First-principles data

Mg2ZrSiO6 (R3) by GGA-PBEsol => lowest optical phonon at the zone centre (negative if imaginary) 209.9 cm⁻¹, mean electronic relative permittivity 3.942, long-wavelength refractive index (mean over directions) 1.985, birefringence (extraordinary less ordinary index) -0.005
Ag2BaC2O6 (P-3, trigonal), on the lattice of PbAg2C2O6 by rev-vdW-DF2 => calculated band gap 2.36 eV
O3SiZn (Pnma, orthorhombic) by GGA-PBEsol => bulk modulus 262 GPa [experimental value: O3SiZn (clinopyroxene P21/c): bulk modulus 68 GPa (high-pressure phase)]
SeTe7Zn8 (Pmm2, orthorhombic) by PET-OMat-S+D3(BJ) (machine-learned potential) => lowest optical phonon at the zone centre (negative if imaginary) 28.15 cm⁻¹
Cr2Ta5 (R-3m, rhombohedral), on the lattice of Ta5Mo2 by r²SCAN => calculated band gap 0.00 eV
As3KZn4 (P4/mmm, tetragonal) by MACE-MPA-0 (machine-learned potential) => formation energy -0.29 eV/atom
HgMg2Zn2SeTe4 (Cm), +2% biaxial strain in the (010) plane by GGA-PBEsol => energy relative to the unstrained cell 5.551 meV/atom, mean in-plane stress, positive in tension 1.506 GPa
BaCaCd4As4 (Cmmm) by r²SCAN => formation energy -0.62 eV/atom
monoclinic CdCs2I4 (P2_1/m, monoclinic) by r²SCAN => volume 50.6 Å³/atom [experimental value: volume 48.66 Å³/atom (295 K, diffraction)]
LiCoC4O4 (P-43m), at 2 GPa by DD-RSH-CAM => calculated band gap 7.48 eV
O6Pb2ScTa (P4/mmm, tetragonal), at 16 GPa by revTPSS (remark: doubtful) => electron effective mass 0.42 m_e
AuCuZn4 (C2/m) by BEEF-vdW => density of states within about 0.2 eV of the Fermi level 0.239 states/eV per atom
Au4Cu3Li (I4/mmm, tetragonal) by GGA-PBEsol => lowest optical phonon at the zone centre (negative if imaginary) 67.34 cm⁻¹
Ag4HF3 (Pm-3m) by HSE => formation energy -0.68 eV/atom
Al2Fe9Ga (C2/c, monoclinic) by r²SCAN => magnetic moment 1.77 μB/atom
Ag3CeSb2 (P-3m1, trigonal) by SevenNet-0 (machine-learned potential) => elastic constant C11 105.1 GPa, elastic constant C12 59.52 GPa, elastic constant C13 49.17 GPa, elastic constant C33 76.97 GPa, elastic constant C44 9.78 GPa
BiPSSr4 (I4mm, tetragonal), at 3 GPa by GGA-PBEsol => hole mass (harmonic mean over directions) 0.484 m_e
C5H13Cl3N2Mg (P2_1, monoclinic) by rVV10 => lowest optical phonon at the zone centre (negative if imaginary) 38.09 cm⁻¹
Pt5IrGe3 (Amm2) by LDA (remark: doubtful: it includes the strain energy of another functional's geometry) => formation energy -0.28 eV/atom
AsB5P2Sb2 (Imm2, orthorhombic) by r²SCAN => lattice constant a 3.434 Å, lattice constant b 3.436 Å, lattice constant c 24.54 Å, density 4.984 g/cm³, mean distance to the nearest neighbour 2.072 Å
Cr5Nb (Cmmm, orthorhombic) by PET-OMat-S (machine-learned potential) => formation energy 0.09 eV/atom
V3InO7 (P21/m) by PBE+U => lattice constant a 6.460 Å, lattice constant b 3.682 Å, lattice constant c 11.41 Å, β of the conventional cell 95.00 °
Cu2RhTa (Pmmn, orthorhombic) by GGA-PBEsol => volume 13.5 Å³/atom
As3Ga5NP (P1, triclinic), P1 order with 45% unlike pairs by r²SCAN => hole mass (harmonic mean over directions) 0.105 m_e, energy relative to the Cm order with 42% unlike pairs 2.042 meV/atom
CoPdSi2 (Pmc21), on the lattice of PtPdSi2 by r²SCAN => density of states within about 0.2 eV of the Fermi level 0.296 states/eV per atom
LiNiO2 (C2/c, monoclinic) by r²SCAN => mean distance from the Li site to its 2 nearest neighbours 1.971 Å
Cl3PbRb (R-3, rhombohedral), -0.8% biaxial strain in the (11-20) plane by SevenNet-0+D3(BJ) (machine-learned potential) => energy relative to the unstrained cell 0.128 meV/atom, mean in-plane stress, positive in tension -0.083 GPa
Tl2SnSeTe (P21/m), on the lattice of K2SnSeTe by mTASK => refractive index at 589 nm 3.195, extinction coefficient at 589 nm 0.659, refractive index at 193 nm 1.252, extinction coefficient at 193 nm 1.989
CoNi2Ga (P4/mmm), -3% biaxial strain in the (001) plane, other dimensions held by GGA-PBEsol => density of states within about 0.2 eV of the Fermi level 1.052 states/eV per atom, mean Fermi velocity 2.238 10⁵ m/s, spin polarisation near the Fermi level -48.68 %, largest spin moment on one atom 1.066 μB, energy relative to the unstrained cell 29.30 meV/atom, mean in-plane stress, positive in tension -15.53 GPa
Al6Co3PtRu2 (P4/mmm, tetragonal) by PBEsol+SOC => calculated band gap 0.00 eV
HP-Bi2O3 by GGA-PBEsol => volume 15.3 Å³/atom [experimental value: Bi2O3 (P-421c): volume 16.88 Å³/atom (diffraction)]
Sc6SeTe8 (P3m1, trigonal), +2% biaxial strain in the (0001) plane by LDA => calculated smallest direct gap 0.951 eV